First-principles data

Formula & Space group & System & measured & Method & Remark & Result \\
\hline
BeOs2Si & Fm-3m & (110) surface, 8.1 Å film & - & PBEsol & - & surface energy 2.68 J/m2 \\
In3GaAs4 & Amm2 & neutral As vacancy (next to 1 Ga and 3 In), 32-atom cell & undoped In0.75Ga0.25As (alloy, F-43m): band gap 0.57 eV (12 K, band-to-band photoluminescence peak) & PBE & - & computed widest gap near the Fermi level 0.230 eV; computed gap between filled and empty levels 0.000 eV \\
ordered Sn$_{0.5}$Ge$_{0.25}$Si$_{0.25}$O$_2$ & Cmm2 & - & - & TASK & - & computed widest gap near the Fermi level 2.696 eV; computed gap between filled and empty levels 2.696 eV \\
Si$_2$CGe & Cm & - & - & LDA & - & density of states within about 0.2 eV of the Fermi level 0.125 states/eV per atom \\
Mg$_2$CdZn$_3$O$_6$ & P3m1 & B atom occupying a Zn lattice site (site 1 of 3), 1 out of 9 & - & PBEsol & doubtful & net spin moment of the cell 0.122 μB; largest spin moment on one atom 0.007 μB \\
ordered SrZr$_{0.5}$Ti$_{0.5}$O$_3$ & I4/m & (100) slab, film thickness 11.2 Å & - & PBE+U & - & electron affinity 2.67 eV \\
ordered Mg$_{0.2}$Cd$_{0.4}$Zn$_{0.4}$Te & R3m & (11$\bar{2}$0) slab, film thickness 6.7 Å & - & r2SCAN & - & ionization potential 5.57 eV \\
ordered Mg$_{0.25}$Zn$_{0.75}$Se & P$\bar{4}$3m & - & - & PBEsol & - & static dielectric constant 9.5 \\